Computed values

DFT-LDA predicts that hexagonal La2O2S (P-3m1) has a computed minimum vertical band gap of 3.054 eV.

PET-MAD-S 1.6 (machine-learned potential) gives zinc tin nitride (ZnSnN2) (R3m) an average volume per atom of 13.6 Å³/atom.

DFT-LDA gives a sheet of GeTe an ionization potential (IP) of 4.28 eV.

DFT-LDA gives Zr2TiSSe5 (Cm) (at p = 1 GPa) a near-Fermi-level density of states (DOS, window half-width ≈ 0.2 eV) of 0.180 states/eV per atom.

PW91 predicts that CaMn4O8 (R-3m) (-1% equibiaxial strain in (0001)) has a computed energy band gap of 0.00 eV.

rSCAN predicts that an atomically thin sheet of NiSnO2Cl2 (uniaxial strain of +1.5% parallel to the shortest primitive vector, no Poisson relaxation) has a computed energy band gap of 0.54 eV.

DFT (PBE) predicts that vacancy-ordered double perovskite cesium hexachloroplumbate(IV) has a computed energy band gap of 1.41 eV.

MACE-MPA-0 (machine-learned potential) gives rock-salt LiBr (Fm-3m) an average volume per atom of 21.1 Å³/atom. Experiment gives it a volume of 20.81 Å³/atom (diffraction).

PET-OMat-S (machine-learned potential) gives CoRuAl2 (P4/mmm) an average volume per atom of 12.7 Å³/atom.

DFT (PBEsol) predicts that strontium stannate (SrSnO3) (Imma) (-4.5% equibiaxial strain in (001)) has a length of lattice vector a of 5.460 Å, a length of lattice vector b of 7.693 Å, a unit cell dimension c of 5.952 Å, a density ρ of 6.756 g/cm3, an average nearest-neighbor distance of 2.110 Å and a shortest Sr–X distance (X in the first shell) of 2.457 Å. Experimentally, unstrained SrSnO3 (perovskite, Pnma) has a density of 6.434 g/cm³ (from unit-cell volume).

GW (G0W0 from PBE) gives HfSiC2 (R3m) a computed energy band gap of 1.62 eV.

DFT (PBE) predicts that HfNiPb5 (P4/mmm) has a ΔEf of 0.23 eV per atom.

DFT (PBE) gives MgCoO2 (P3m1) (remark: not the ground state) a computed energy band gap of 0.30 eV.

DFT (PBEsol) gives ordered BaZr0.5Ti0.5O3 (P4/mmm) (P4mm starting geometry) a total energy with respect to the P4/mmm structure of 0.00 meV/atom.

DFT (PBE) predicts that wurtzite BeTe (P63mc) has a length of lattice vector a of 3.990 Å, a unit cell dimension c of 6.586 Å, a density ρ of 4.996 g/cm3 and an average nearest-neighbor distance of 2.449 Å. As measured, BeTe (F-43m) has a density of 5.09 g/cm³.

DFT (r2SCAN) gives Zn3Se2Te (P63mc) a me* of 0.13 m0.

PET-OMat-S (machine-learned potential) predicts that La2ScV (Pmm2) has an average volume per atom of 27.6 Å³/atom.

DFT (PBEsol) predicts that W2MoSi6 (C2/m) (+0.5% equibiaxial strain in (010)) has an average volume per atom of 13.4 Å³/atom.

PBE+D3(BJ) predicts that NbMoSSe3 (P3m1) (uniaxially strained by +1% along [1-100]) has a length of lattice vector a of 3.334 Å, a unit cell dimension c of 12.44 Å, a density ρ of 6.393 g/cm3, an average nearest-neighbor distance of 2.518 Å, a shortest Se–X distance (X in the first shell) of 2.543 Å and a longest Se bond length in the first coordination shell of 2.579 Å.

MACE-MPA-0 (machine-learned potential) predicts that Hf3GeO8 (P2/m) has a bulk modulus of 200 GPa.

GFN1-xTB (tight binding) gives WMoS4 (P-6m2) (at 0.5 GPa) a lowest optical-branch frequency at the BZ center (negative for an imaginary mode) of 24.08 cm^-1.

LAK predicts that ordered ZrGe0.5Si0.5S (P-4m2) (+1.6% equibiaxial strain in (001)) has an average volume per atom of 18.4 Å³/atom.

DFT-LDA predicts that In2AlAs2Sb (Imm2) (uniaxially strained by +1% along [001]) has a length of lattice vector a of 4.257 Å, a length of lattice vector b of 4.286 Å, a unit cell dimension c of 18.31 Å, a density ρ of 5.252 g/cm3, an average nearest-neighbor distance of 2.582 Å and a shortest As–X distance (X in the first shell) of 2.501 Å.

DFT (PBEsol) predicts that V3Sb2Se3 (P-62m) (uniaxially strained by +2.4% along [0001]) has a magnetic moment per atom of 0.44 μB/atom.

DFT (PBE) gives Hf2TiN3 (C2/m) (C2/m order) a near-Fermi-level density of states (DOS, window half-width ≈ 0.4 eV) of 0.369 states/eV per atom and a ΔE vs. Immm order of 2.276 meV/atom.

DFT (PBEsol) predicts that Pt3PdGeSi3 (Pm) has a ΔEf of -0.66 eV per atom.

PBE+U predicts that Ba3NiV2O9 (P63/mmc) has a length of lattice vector a of 5.760 Å and a unit cell dimension c of 13.94 Å.

RPBE predicts that ZrW2Mo (P2/m) has a ΔEf of 0.09 eV per atom.

DFT (PBE) gives silver plumbite (Ag2PbO2) (C2/c) (under biaxial strain of +3% in the (001) plane, other dimensions fixed) a computed minimum vertical band gap of 1.821 eV.

RPBE predicts that Tl2N2O3S3 (Pm) (remark: doubtful: it includes the strain energy of another functional's geometry) has a ΔEf of 0.02 eV per atom.

PBE+D3 gives tin(IV) sulfide (SnS2) (Fd-3m) an average volume per atom of 24.0 Å³/atom.

optB88-vdW predicts that Sc2GeSiO7 (Cm) (remark: doubtful) has a reciprocal of the direction-averaged inverse hole effective mass of 2.893 m0.